Simulation summary

Ruddlesden-Popper Ba₄Zr₃S₁₀ (I4/mmm), +1.5% uniaxial strain parallel to [110]
functional: DFT (r2SCAN)
calculated smallest direct gap: 1.091 eV

tetragonal FeBiO₄ (I4₁/a), under 6 GPa
functional: DFT (PBEsol)
density of states within about 0.4 eV of the Fermi level: 0.400 states/eV per atom
spin polarisation near the Fermi level: 51.89 %
largest spin moment on one atom: 2.189 μB

tetragonal CoAl₅ (P4/mmm)
functional: DFT (r2SCAN)
density: 3.729 g/cm³
mean distance to the nearest neighbour: 2.602 Å
lattice constant a: 2.758 Å
lattice constant c: 11.35 Å
mean distance from the Co site to its 12 nearest neighbours: 2.550 Å

monoclinic Sr₂MgCl₆ (C2/m)
functional: r2SCAN+D3(BJ)
shear modulus (Hill average): 15.57 GPa
Young's modulus (Hill average): 39.84 GPa
Poisson's ratio (Hill average): 0.279

UCo2 (Fd-3m)
functional: SevenNet-l3i5 (machine-learned potential)
volume: 14 Å³/atom
experiment: volume = 14.16 Å³/atom (diffraction)

tetragonal Sc₃Cd₂In (P4/mmm)
functional: hybrid DFT (HSE06)
remark: doubtful: it includes the strain energy of another functional's geometry
formation energy: -0.4 eV/atom

CoNi2 (P-3m1)
functional: DFT (PBEsol)
density of states within about 0.2 eV of the Fermi level: 1.185 states/eV per atom
mean Fermi velocity: 3.079 10⁵ m/s
spin polarisation near the Fermi level: -73.70 %
largest spin moment on one atom: 1.668 μB
magnetocrystalline anisotropy (positive for an easy axis): 0.100 meV/atom
magnetocrystalline anisotropy per volume (positive for an easy axis): 1.538 MJ/m³

rock-salt ZnO (Fm-3m)
functional: HSE06+D3(BJ)
calculated band gap: 2.5 eV
experiment: ZnO (phase not stated): band gap = 3.37 eV (intrinsic ZnO)

orthorhombic NiMnSb₂O₈ (Cmmm)
functional: DFT (PBEsol)
volume: 11 Å³/atom

NbIrSi (P-62m)
functional: DFT (r2SCAN)
density of states within about 0.2 eV of the Fermi level: 0.725 states/eV per atom

orthorhombic FeRhPtAu₅ (Pmm2)
functional: DFT (LDA)
density of states within about 0.2 eV of the Fermi level: 0.634 states/eV per atom
spin polarisation near the Fermi level: -37.45 %
largest spin moment on one atom: 3.142 μB

CoNiAl2 (P4/mmm)
functional: HSE12
remark: without LO-TO splitting
highest zone-center phonon: 407 cm-1

orthorhombic Ti₂CoPd₃Ge₃ (Amm2)
functional: DFT (PBEsol)
density of states within about 0.2 eV of the Fermi level: 0.831 states/eV per atom
spin polarisation near the Fermi level: 8.78 %
largest spin moment on one atom: 1.050 μB

tetragonal Mn₃PtPd₂ (P4/mmm)
functional: OFR2
remark: not the ground state
density of states within about 0.2 eV of the Fermi level: 0.336 states/eV per atom
spin polarisation near the Fermi level: -25.79 %
largest spin moment on one atom: 3.993 μB

orthorhombic MgAgZn₂Te₄ (Ama2)
functional: mBEEF
density of states within about 0.4 eV of the Fermi level: 0.395 states/eV per atom

monoclinic ScCrW₄ (Cm)
functional: DFT (r2SCAN)
density of states within about 0.2 eV of the Fermi level: 0.685 states/eV per atom

orthorhombic Li₂GeSe₃ (Imm2)
functional: DFT (LDA)
remark: doubtful: it includes the strain energy of another functional's geometry
formation energy: -0.7 eV/atom

NbS2 (P42/mnm)
functional: HISS
volume: 20 Å³/atom

tetragonal Y₂Mn₃OsSi₄ (P4̄m2)
functional: DFT (PBEsol)
bulk modulus: 154 GPa

monoclinic C₈H₇NO₂ (P2₁), under 0.5 GPa
functional: HSE06+D3(BJ)
calculated band gap: 3.5 eV

Ge7S5Se2 (R-3m)
functional: DFT (r2SCAN)
density: 4.835 g/cm³
mean distance to the nearest neighbour: 2.717 Å
lattice constant a: 3.858 Å
lattice constant c: 66.10 Å
mean distance from the Ge site to its 6 nearest neighbours: 2.727 Å

monoclinic Pd₄In₃Sn₃ (P2/m)
functional: hybrid DFT (HSE06)
remark: doubtful: it includes the strain energy of another functional's geometry
energy relative to the P2/c order: -1.780 meV/atom

TaTi3C2Si2 (Pmm2)
functional: MACE-MPA-0 (machine-learned potential)
bulk modulus: 143 GPa

triclinic C₇H₅Br₂NO₂ (P1̄)
functional: rVV10
hole mass (harmonic mean over directions): 2.880 m_e